Computed values

Co2Cu (P-3m1, trigonal); EAM (force field); bulk modulus 156 GPa
KS2Sb(001) (C2/c, monoclinic), 11.7 Å film; DFT-LDA; calculated band gap 0.99 eV [experiment: bulk KS2Sb (C2/c): band gap 1.67 eV (polycrystal, 300 K, database entry flagged as not calculated)]
Ba6BiNa2O12Sb (R-3, rhombohedral); DFT-LDA; volume 16.4 Å³ per atom
monoclinic Ga2S3 (Cc); r²SCAN+rVV10; shear modulus (Hill average) 28.13 GPa; Young's modulus (Hill average) 68.95 GPa; Poisson's ratio (Hill average) 0.226; longitudinal speed of sound in a polycrystal 4.663 km/s; transverse speed of sound in a polycrystal 2.775 km/s; elastic Debye temperature 329.3 K
BC2N(110) (P2221, orthorhombic), 12.8 Å film; GGA-PBE; electron affinity 5.16 eV
PtS3SeSn (Pm, monoclinic), Sn-site Ga (GaSn), 1 in 4; DFT-LDA (remark: doubtful: it includes the strain energy of another functional's geometry); substitution energy 0.04 eV
HgSnTi2(110) (Pmmm, orthorhombic), 4.8 Å film; revPBE; work function 4.11 eV
Al2MoN2Ti3 (P3m1, trigonal), neutral N monovacancy (VN) (next to 3 Mo and 3 Ti), 32-atom cell; GGA-PBE; density of states within about 0.4 eV of the Fermi level 0.538 states/eV per atom
Ge2SSe (Pmc21, orthorhombic), two-dimensional (2D) nanosheet, 2 layers; r²SCAN; calculated band gap 1.51 eV [experiment: bulk Ge2SSe (alloy, Pnma): band gap 1.28 eV (optical absorption)]
In2Si2O7 (C2/m), (110) surface, 10.4 Å film; PW91 (remark: doubtful: it includes the strain energy of another functional's geometry); surface energy 0.82 J/m²
NiPdSi(110) (F-43m, cubic), 9.8 Å film; GGA-PBE; mean distance to the nearest neighbour 2.361 Å; distance between the film's outermost nuclei 7.891 Å; shortest distance between two atoms 2.321 Å
Pb3SSeTe(11-20) (P3m1, trigonal), 8.9 Å film; PET-OMAD-S (machine-learned potential); surface energy 0.32 J/m²
CCrN2Nb2(001) (Immm, orthorhombic), 18.4 Å film; GGA-PBEsol; surface energy 2.02 J/m²
B1 PbTe(110), 13.6 Å film; GGA-PBE; electron affinity 3.96 eV [experiment: PbTe (Fm-3m): electron affinity 4.6 eV (photoemission)]
BrNaO3(001) (P213, cubic), 10.0 Å film; GGA-PBEsol; ionization potential 6.80 eV
O2V, (100) thin film, about 9 Å thick; GGA-PBE; lattice constant a 2.842 Å; lattice constant b 4.584 Å; mean distance to the nearest neighbour 1.846 Å; height between the outermost atoms 8.895 Å
CdHg4S5 (I-4m2, tetragonal); MACE-MPA-0 (machine-learned potential); shear modulus (Hill average) 14.98 GPa; Young's modulus (Hill average) 40.77 GPa; elastic constant C11 75.74 GPa; elastic constant C12 27.55 GPa; elastic constant C13 43.91 GPa; elastic constant C33 58.19 GPa
Ge6Si3Sn (R3m, rhombohedral), neutral O interstitial defect (O(i)), 30-atom cell; r²SCAN; density of states within about 0.4 eV of the Fermi level 0.044 states/eV per atom
TiSiC2 (R3m); WC; calculated band gap 1.23 eV
AlAs2Ga2Sb(010) (Imm2, orthorhombic), 8.3 Å film; LAK (remark: doubtful: it includes the strain energy of another functional's geometry); surface energy 0.65 J/m²
Al5B2P7 (Cm, monoclinic), neutral P monovacancy (VP) (next to 2 B), 28-atom cell; PBEsol+D3(BJ); calculated widest gap near the Fermi level 0.476 eV; calculated gap between filled and empty levels 0.000 eV
B1 NZr, N-site P (PN), 1 in 16; GGA-PBE; density of states within about 0.4 eV of the Fermi level 0.320 states/eV per atom
CHfNTi(11-20) (R3m, rhombohedral), 9.4 Å film; SevenNet-l3i5 (machine-learned potential); surface energy 2.76 J/m²
Ge5Si4Sn (Cm, monoclinic), neutral Ge monovacancy (VGe) (site 2 of 5), 30-atom cell; GFN1-xTB (tight binding); density of states within about 0.4 eV of the Fermi level 0.310 states/eV per atom